| Formula | Symmetry | experimental value | Method | Shear modulus μ [GPa] | Young modulus [GPa] | Poisson ratio | Crystal density [g/cm^3] | Inverse volume compressibility [GPa] | AU |
|---|---|---|---|---|---|---|---|---|---|
| triclinic O33 Ru10 Sr11 | P1̄ | - | DFT (r2SCAN) | 81.1 | 208 | 0.28 | 6.19 | 161 | 0.17 |
| HfTa2NbC4 | P2/m | - | DFT (r2SCAN) | 221 | 536 | 0.21 | 12.4 | 309 | 0.16 |
| zircon-type ScVO4 | I41/amd | density 3600 kg/m³, bulk modulus 178 GPa (zircon, 300 K, high-pressure powder XRD) | DFT (r2SCAN) | 47.2 | 129 | 0.37 | 3.78 | 164 | 1.9 |
| monoclinic La2 O7 Sr1 W1 | P2₁/c | - | DFT (r2SCAN) | 53.2 | 137 | 0.28 | 7.01 | 105 | 0.33 |